Calculated properties

DFT-r2SCAN predicts that NbNi2 (P63/mmc) (-2% biaxial strain in the (0001) plane) has a lattice parameter a of 4.666 Å, a c of 7.867 Å, a ρ of 9.418 g/cm³, a mean distance to the closest neighbouring atom of 2.465 Å, a shortest bond length from Ni to its first coordination sphere of 2.314 Å and a d<sub>max</sub> from Ni to its first coordination shell of 2.390 Å.
DFT-r2SCAN gives orthorhombic Ga<sub>2</sub>SiO<sub>5</sub> (Pnma) (at p = 3 GPa) a lattice parameter a of 7.812 Å, a b lattice parameter of 5.926 Å, a c of 7.665 Å, a ρ of 4.634 g/cm³, a mean distance to the closest neighbouring atom of 1.701 Å and a shortest bond length from Si to its first coordination sphere of 1.580 Å.
DFT-HSE06 predicts that trigonal Ti<sub>3</sub>Si<sub>5</sub>C<sub>8</sub> (P3m1) (under biaxial strain of -2% in the (11-20) plane) has a lattice parameter a of 3.124 Å, a c of 20.40 Å, a ρ of 3.603 g/cm³, a mean distance to the closest neighbouring atom of 1.883 Å, a shortest bond length from Si to its first coordination sphere of 1.837 Å and a d<sub>max</sub> from Si to its first coordination shell of 1.918 Å.
DFT-r2SCAN predicts that rhombohedral Sc<sub>2</sub>SbBi (R-3m) has a lattice parameter a of 4.202 Å, a c of 20.61 Å, a ρ of 6.648 g/cm³ and a mean distance to the closest neighbouring atom of 2.960 Å.
DFT-r2SCAN predicts that tetragonal Sn<sub>2</sub>CrTe<sub>2</sub>F<sub>2</sub> (P-4m2) (remark: not the ground state) has a lattice parameter a of 4.063 Å, a c of 9.869 Å, a ρ of 5.939 g/cm³, a mean distance to the closest neighbouring atom of 2.603 Å, a shortest bond length from Sn to its first coordination sphere of 2.506 Å and a d<sub>max</sub> from Sn to its first coordination shell of 2.506 Å.
DFT-HSE06 gives orthorhombic potassium metatantalate (Cmmm) a lattice parameter a of 5.856 Å, a b lattice parameter of 11.61 Å, a c of 3.938 Å, a ρ of 6.649 g/cm³ and a mean distance to the closest neighbouring atom of 2.129 Å. Experiment gives KTaO3 (perovskite, Pm-3m) a density of 6.97 g/cm³.
DFT-r2SCAN predicts that tetragonal Nb<sub>5</sub>Ru intermetallic (P4/mmm) (under biaxial strain of -2% in the (001) plane) has a lattice parameter a of 3.174 Å, a c of 9.998 Å, a ρ of 9.323 g/cm³, a mean distance to the closest neighbouring atom of 2.782 Å, a shortest bond length from Ru to its first coordination sphere of 2.754 Å and a d<sub>max</sub> from Ru to its first coordination shell of 2.754 Å.
r2SCAN+D3(BJ) gives HfTe5 (Cmcm) a lattice parameter a of 3.992 Å, a b lattice parameter of 14.73 Å, a c of 13.66 Å, a ρ of 6.752 g/cm³, a mean distance to the closest neighbouring atom of 2.881 Å and a shortest bond length from Hf to its first coordination sphere of 2.942 Å. In experiments on HfTe5 (Cmcm), a = 3.971, b = 14.499, c = 13.729 Å (295 K, powder diffraction, on the paper's own axes) and the density is 6.806 g/cm³ (298 K, pycnometry).